{"compound": "Hf4Ni4Si7", "space_group": "I4/mmm, tetragonal", "method": "PBE", "computed band gap on the k-point mesh, which may exceed the true gap (0 if below 0.1 eV) [eV]": 0.00}
{"compound": "NbZr2TiO8", "space_group": "P-4m2", "method": "r2SCAN", "net magnetic moment μ [μ_B/atom]": 0.0}
{"compound": "ordered SnS1.75Se0.25", "space_group": "P3m1, trigonal", "system": "biaxially strained by +1.2% in the (0001) plane", "method": "PBE+D3(BJ)", "E_strain [meV atom⁻¹]": 2.756, "average in-plane stress (tensile positive) [GPa]": 1.624}
{"compound": "ordered In0.5Ga0.5Sb", "space_group": "P3m1, trigonal", "method": "PBE+D3(BJ)", "mean atomic volume [Å³/atom]": 32}
{"compound": "Hf2VMoN4", "space_group": "P4mm, tetragonal", "method": "PBE", "remark": "not the ground state", "net magnetic moment μ [μ_B/atom]": 0.1}
{"compound": "Ga7N2P3As2", "space_group": "Imm2", "method": "GFN1-xTB (tight binding)", "lowest optical-branch frequency at the BZ center (negative for an imaginary mode) [1/cm]": 45.44}
{"compound": "rocksalt aluminum nitride", "experiment": "AlN (wurtzite, P63mc): band gap 6.2 eV (298 K)", "method": "GW (G0W0@PBE)", "computed bandgap [eV]": 6.3}
{"compound": "ScCu2InO4", "space_group": "P-3m1, trigonal", "method": "PBEsol", "G_VRH [GPa]": 41.89, "E_Hill [GPa]": 114.4, "elastic stiffness coefficient c11 [GPa]": 196.9, "elastic stiffness coefficient c12 [GPa]": 75.48, "elastic stiffness coefficient c13 [GPa]": 109.6}
{"compound": "ReRh", "space_group": "P4/mmm", "system": "+1% uniaxial strain along [110]", "method": "PBE", "length of lattice vector a [Å]": 2.702, "c [Å]": 3.951, "D_calc [g/cm³]": 16.65, "mean distance to the closest neighbouring atom [Å]": 2.702, "d_min(Re–first shell) [Å]": 2.702, "distance from rhenium to the furthest atom in its first coordination sphere [Å]": 2.758}
{"compound": "ordered GaP0.5As0.5", "space_group": "P3m1, trigonal", "method": "PBEsol", "mean atomic volume [Å³/atom]": 21}
{"compound": "hafnium trisulfide", "system": "two-dimensional crystal", "method": "PW91", "electron affinity χ [eV]": 4.9}
{"compound": "2H-MoTe2", "space_group": "P63/mmc", "experiment": "band gap 1.0 eV (2H)", "method": "PBE", "computed bandgap [eV]": 0.7}
{"compound": "Bi2ScAlO6", "space_group": "P4/mmm, tetragonal", "method": "PBE", "electron effective mass [m₀]": 0.17}
{"compound": "LaN", "space_group": "P63mc", "system": "on the lattice of AcN", "experiment": "unstrained LaN (B1, Fm-3m): Debye temperature 300 K (calorimetric, computed per mole of metal atoms only, low-temperature specific heat)", "method": "MACE-MPA-0 (machine-learned potential)", "elastic stiffness coefficient c44 [GPa]": 27.89, "Poisson's ratio (Voigt–Reuss–Hill average)": 0.344, "polycrystalline longitudinal sound velocity [km/s]": 4.014, "transverse elastic wave velocity in the polycrystal [km/s]": 1.959, "elastic Debye temperature θD [K]": 223.9}
{"compound": "hexagonal zinc selenide", "system": "biaxially strained by +1% in the (0001) plane", "experiment": "unstrained ZnSe (F-43m): electronic permittivity 5.9, refractive index 2.41 (mid-infrared)", "method": "PBE", "remark": "doubtful", "direction-averaged optical dielectric constant": 7.259, "n_avg (long-wavelength limit, mean over directions)": 2.694}
{"compound": "YScV2Si4S4", "space_group": "I4mm, tetragonal", "system": "biaxially strained by +1.6% in the (001) plane", "method": "PBEsol", "computed bandgap [eV]": 0.0}
{"compound": "marcasite-type iron diphosphide", "system": "biaxially strained by +4.5% in the (001) plane", "method": "PBE", "lowest optical-branch frequency at the BZ center (negative for an imaginary mode) [1/cm]": 194.9}
{"compound": "SrZrCo4As4", "space_group": "C2/m, monoclinic", "system": "NM calculation", "method": "PBEsol", "mean density of states in a window of roughly ±0.2 eV centred on EF [states/eV per atom]": 1.160, "relative energy (reference: run with ferromagnetic initial moments) [meV per Co atom]": 49.94}
{"compound": "BaAs2V2O8", "space_group": "R-3, rhombohedral", "method": "PBE+U", "mean atomic volume [Å³/atom]": 14}
{"compound": "ordered Zn0.5Hg0.5S0.5Se0.5", "space_group": "Pmm2, orthorhombic", "system": "biaxially strained by -3% in the (001) plane", "method": "r2SCAN", "length of lattice vector a [Å]": 3.920, "b [Å]": 3.968, "c [Å]": 6.097, "D_calc [g/cm³]": 6.600, "mean distance to the closest neighbouring atom [Å]": 2.422, "d_min(Zn–first shell) [Å]": 2.345}
{"compound": "HfTi2MoN4", "space_group": "P3m1, trigonal", "system": "P = 4.5 GPa", "method": "PBE", "dilatation ΔV/V [%]": -1.550}
{"compound": "LuInGa2O6", "space_group": "P-3m1, trigonal", "method": "HSE06", "computed minimum direct band gap [eV]": 3.869}
{"compound": "cadmium chloride", "system": "two-dimensional crystal", "method": "PET-MAD-S 1.6 (machine-learned potential)", "E_form [eV atom⁻¹]": -1.4}
{"compound": "scheelite lanthanum niobate", "system": "biaxially strained by +2% in the (001) plane", "experiment": "LaNbO4 (C2/c): optical gap 4.35 eV (from a fit that allows for excitons, at an unstated temperature, by diffuse reflectance, on a powder)", "method": "HSE06@PBE", "computed minimum direct band gap [eV]": 6.158}